We ran DFT (PBEsol) on YMn2Ge2 [#69] and found that its density of states within about 0.4 eV of the Fermi level is 0.592 states/eV per atom, its spin polarisation near the Fermi level is -16.05 % and its largest spin moment on one atom is 1.999 μB. In the lab, YMn2Ge2 (I4/mmm) shows an ordered moment of 2.23 μB (for Mn, 2 K, neutron powder diffraction).

We ran DFT (PBEsol) on a neutral Ir-site vacancy (V_Ir) in TiMnIrGe [#216] (32-atom cell) (remark: doubtful: the moment doesn't fit the electron count, so bands are partly filled on this k-mesh) and found that its net spin moment of the cell is 2.778 μB and its largest spin moment on one atom is 2.404 μB.

When substitutional Al on the Ga site (Al_Ga) (next to 6 Cr, 4 Ga and 4 Mn) in Cr3MnGa2 [#99] (1 in 8) is calculated with hybrid DFT (HSE06), the density of states within about 0.4 eV of the Fermi level is 0.474 states/eV per atom.

When the BaCu2Si(10-10) surface [#194] (3.6 Å film) is calculated with optB88-vdW (remark: doubtful), the density of states within about 0.2 eV of the Fermi level is 0.382 states/eV per atom.

We ran hybrid DFT (HSE06) on the Pd13Ni2(100) surface [#2] (9.3 Å film) (remark: doubtful: it includes the strain energy of another functional's geometry) and found that its surface energy is 1.54 J/m2.

When a neutral K vacancy in KZnSb [P-6m2] (24-atom cell) is calculated with DFT (r2SCAN), the mean outward shift of the defect site's first shell of neighbours is -0.014 Å and the largest shift of a host atom is 0.063 Å.

When FeF2 [C2/m] is calculated with DFT (LDA) (remark: not the ground state), the density of states within about 0.2 eV of the Fermi level is 0.687 states/eV per atom, the spin polarisation near the Fermi level is -100 % and the largest spin moment on one atom is 3.636 μB. Measurements on FeF2 (P42/mnm) find an ordered moment of 4 μB (for Fe, 23 K).

When the Mg5Au3(100) surface [#140] (10.6 Å film) is calculated with r2SCAN+SOC, the work function is 3.96 eV.

We ran SCAN+rVV10 on the IrPTe(010) surface [#29] (18.2 Å film) and found that its electron affinity is 4.34 eV.

We ran MACE-MPA-0+D3(BJ) (machine-learned potential) on In3Ga2AsSb4 [#8] and found that its elastic Debye temperature is 203.2 K.

We ran vdW-DF-C09 on the Nb2B3(001) surface [#63] (6.2 Å film) and found that its density of states within about 0.2 eV of the Fermi level is 0.386 states/eV per atom.

When substitutional Mn on the As site (Mn_As) (6-fold site) in As2Se3 (arsenic selenide) [#12] (1 in 12) is calculated with rVV10, the net spin moment of the cell is 4 μB and the largest spin moment on one atom is 3.589 μB.

We ran PET-MAD-S 1.6 (machine-learned potential) on the (10-10) surface of Nb5Mo4 [P-3m1] (7.8 Å film) and found that its surface energy is 2.86 J/m2.

When the Pd2Ni(010) surface [#71] (9.2 Å film) is calculated with hybrid DFT (HSE06) (remark: doubtful: it includes the strain energy of another functional's geometry), the surface energy is 1.36 J/m2.

When substitutional S on the O site (S_O) (site 2 of 2) in KH4MnO2Cl3 [#2] (1 in 8) is calculated with PBEsol+DMFT, the largest lasting moment of a d shell in the paramagnet is 4.864 μB and the largest instantaneous moment of a d shell is 4.878 μB.

We ran DFT (LDA) on a neutral Se antisite on the S site (Se_S) (site 2 of 3) in Cd6S5Se [#21] (24-atom cell, from the pure elements) and found that its defect formation energy is 0.30 eV.

When substitutional Fe on the Mn site (Fe_Mn) in MnCuZn6 [#123] (1 in 4) is calculated with DFT (PBEsol) (remark: doubtful: it relaxed to a cell whose proportions differ from the given one's by over 8%), the density of states within about 0.4 eV of the Fermi level is 0.425 states/eV per atom, the spin polarisation near the Fermi level is -35.90 %, the net spin moment of the cell is 10.57 μB and the largest spin moment on one atom is 2.945 μB.

We ran HISS on Mn3Cu4Ge2 [#189] and found that its density of states within about 0.2 eV of the Fermi level is 0.267 states/eV per atom, its spin polarisation near the Fermi level is -13.70 % and its largest spin moment on one atom is 4.210 μB.

When a neutral native Fe interstitial (Fe_i) in langasite-type Ba3Fe3Si2TaO14 (46-atom cell, from the pure elements) is calculated with r2SCAN+rVV10 (remark: not the ground state), the defect formation energy is 1.24 eV.

When the KAuTe2(100) surface [#127] (8.0 Å film) is calculated with WC, the ionization energy is 5.31 eV.

We ran r2SCAN+rVV10 on the Ba2RhNi(11-20) surface [#160] (4.2 Å film) and found that its work function is 2.37 eV.

We ran hybrid DFT (HSE06) on Ti substituting for In in HgInAsSe [R3m] (1 in 7) (remark: doubtful) and found that its calculated widest gap near the Fermi level is 0.312 eV.

We ran HISS on the NaAlSe2(100) surface [#140] (7.5 Å film) and found that its electron affinity is 3.20 eV.

We ran rev-vdW-DF2 on a 2D sheet of PtTa2S6 [#12] (2 layers) and found that its density of states within about 0.2 eV of the Fermi level is 0.136 states/eV per atom.